Simulation summary

Ni2GeSi (space group Pmm2), (110) surface, 6.8 Å film
functional: PBEsol
electronic density of states near the Fermi level (within about 0.2 eV): 0.350 states/eV per atom

Hf2ZrC3(001) surface (space group Immm), thickness t = 4.9 Å
functional: r2SCAN
electronic density of states near the Fermi level (within about 0.2 eV): 0.435 states/eV per atom

FeCoNi (space group C2/m)
functional: PBEsol
electronic density of states near the Fermi level (within about 0.2 eV): 0.857 states/eV per atom
spin polarization around the Fermi energy: -57.90 %
maximum spin magnetic moment on a single atom: 2.513 μB

B11 TiAg(100) surface (space group P4/nmm), thickness t = 7.2 Å
functional: PBEsol
remark: doubtful
electronic density of states near the Fermi level (within about 0.2 eV): 0.936 states/eV per atom

Fe2PtPd(110) surface (space group Pmmm), thickness t = 6.5 Å
functional: PBEsol
electronic density of states near the Fermi level (within about 0.2 eV): 0.858 states/eV per atom
spin polarization around the Fermi energy: -66.93 %

L10 CoPt (space group P4/mmm)
functional: PBE
electronic density of states near the Fermi level (within about 0.2 eV): 1.129 states/eV per atom
average vF: 3.798 10⁵ m/s
spin polarization around the Fermi energy: -64.21 %
maximum spin magnetic moment on a single atom: 1.953 μB
measured: ordered moment = 1.7 μB (for Co, on a powder)

TiNbRu2 (space group P4/mmm)
functional: PBEsol
electronic density of states near the Fermi level (within about 0.2 eV): 0.799 states/eV per atom
average vF: 3.314 10⁵ m/s

GaTaTe4 (space group P2/m), sheet, 3 layers
functional: PBE+D3(BJ)
electronic density of states near the Fermi level (within about 0.2 eV): 0.482 states/eV per atom

TiGeSi (space group C2/c)
functional: PBE
electronic density of states near the Fermi level (within about 0.2 eV): 0.375 states/eV per atom

L12 Fe3Ni
functional: PBE
electronic density of states near the Fermi level (within about 0.2 eV): 1.354 states/eV per atom
spin polarization around the Fermi energy: 1.03 %
maximum spin magnetic moment on a single atom: 2.094 μB

TiIrO4 (space group I-4m2)
functional: PBEsol
electronic density of states near the Fermi level (within about 0.2 eV): 0.598 states/eV per atom

Au, (111)-oriented slab, roughly 12 Å in thickness, outermost Au sites occupied by Ag
functional: PBEsol
electronic density of states near the Fermi level (within about 0.2 eV): 0.291 states/eV per atom

PtNiSi2(010) surface (space group Pmc21), thickness t = 17.6 Å
functional: r2SCAN
electronic density of states near the Fermi level (within about 0.2 eV): 0.416 states/eV per atom

L10 NiFe(101) surface, thickness t = 8.2 Å
functional: r2SCAN+rVV10
electronic density of states near the Fermi level (within about 0.2 eV): 0.732 states/eV per atom
spin polarization around the Fermi energy: -60.77 %
maximum spin magnetic moment on a single atom: 3.119 μB

MoCo3 (space group Pm-3m), (111) surface, 6.1 Å film
functional: r2SCAN
remark: doubtful
electronic density of states near the Fermi level (within about 0.2 eV): 1.051 states/eV per atom
spin polarization around the Fermi energy: -47.82 %
maximum spin magnetic moment on a single atom: 1.113 μB

L10 MnGa (space group P4/mmm)
functional: PBE
electronic density of states near the Fermi level (within about 0.2 eV): 0.470 states/eV per atom
average vF: 5.191 10⁵ m/s
spin polarization around the Fermi energy: -28.14 %
maximum spin magnetic moment on a single atom: 2.472 μB